TiIrGe in P-6m2, No. 187 (-1.5% uniaxial strain along [0001]) was studied in PET-OMat-S (machine-learned potential), where its energy relative to the unstrained cell equals 2.865 meV/atom and its uniaxial stress, positive in tension equals -4.124 GPa.
Within PBEsol, Rh5Cu in P4/mmm, No. 123 (at 12 GPa) is found to have a lowest optical phonon at the zone centre (negative if imaginary) of 103.2 cm⁻¹.
Within r²SCAN, HfGe2 in Cmcm, No. 63 (-1.5% biaxial strain in the (010) plane) is found to have a volume of 17 Å³/atom. When unstrained HfGe2 (Cmcm) is measured, the volume is 18.03 Å³/atom (diffraction).
n = 2 Ruddlesden–Popper Sr3Ti2O7 (+2.25% shear strain between [100] and [001]) was studied in r²SCAN, where its calculated smallest direct gap equals 2.588 eV.
Within vdW-DF2, BaRaCaWO6 in F-43m, No. 216 (remark: without LO-TO splitting) is found to have a highest zone-center phonon frequency of 759 cm-1.
CaSn4 in I4/mmm was studied in r²SCAN, where its density of states within about 0.2 eV of the Fermi level equals 0.511 states/eV per atom, its Drude plasma energy (mean over directions) equals 4.861 eV, its Drude plasma energy (in the basal plane) equals 3.939 eV, its Drude plasma energy (along c) equals 6.314 eV, its resistivity times mean free path, ρλ (mean over directions) equals 16.73 10⁻¹⁶ Ω m² and its resistivity times mean free path, ρλ (in the basal plane) equals 22.56 10⁻¹⁶ Ω m².
AlSnSe3 in P-31m, No. 162 was studied in rMS-RPBEl (remark: doubtful), where its hole mass (harmonic mean over directions) equals 1.114 m_e.
Within HSE06, CaMg2P2 in P-3m1, No. 164 is found to have a calculated smallest direct gap of 3.207 eV.
BeO2 in Pa-3, No. 205 was studied in r2SCAN+D3(BJ) (remark: without LO-TO splitting), where its highest zone-center phonon frequency equals 971 cm-1.
NaAgF2 in P63/mmc, No. 194 was studied in HLE16, where its mean electronic relative permittivity equals 2.062, its long-wavelength refractive index (mean over directions) equals 1.436 and its birefringence (extraordinary less ordinary index) equals -0.020.
Co2FePb in Fm-3m, No. 225 was studied in AM05, where its formation energy equals 0.3 eV/atom.
Within PET-OMat-S (machine-learned potential), L12 ZrAl3 in Pm-3m is found to have a lowest optical phonon at the zone centre (negative if imaginary) of 204.3 cm⁻¹.